First-principles data

With rev-vdW-DF2, we obtain for RbLiHgSe2 (I-4m2) an average volume per atom of 26.8 Å^3/atom. Calculations on Sc₂AsSe (#194) with DFT-PBEsol yield a softest optical mode frequency at q = 0 (negative if unstable) of 90.19 cm⁻¹, a ρ_ph(300 K) in the ab plane of 18.94 micro-ohm cm, a phonon contribution to the c-axis resistivity at 300 K of 65.79 micro-ohm cm, an e-ph coupling constant of 0.261 and an electronic mean free path at T = 300 K of 6.994 nm. Calculations on HfZr₂TiO₈ (#111) with DFT-HSE06 yield a theoretical minimum vertical band gap of 5.135 eV. When unstrained BaTiO3 (P4mm) is measured, the density is 6.02 g/cm³ (300 K). When unstrained BaTiO3 (R3m) is measured, a = 5.655, c = 6.955 Å (diffraction). With DFT-r2SCAN, we obtain for rhombohedral barium titanium oxide (#160) (+1.5% uniaxial strain along [11-20]) a lattice parameter c of 6.986 Å, a crystal density of 5.901 g/cm³, an average distance from each atom to its closest neighbor of 2.058 Å, a minimum first-shell distance around O of 1.848 Å, a maximum first-shell O–neighbour separation r_max of 2.235 Å and a ⟨ε_⊥⟩ of -0.357 %.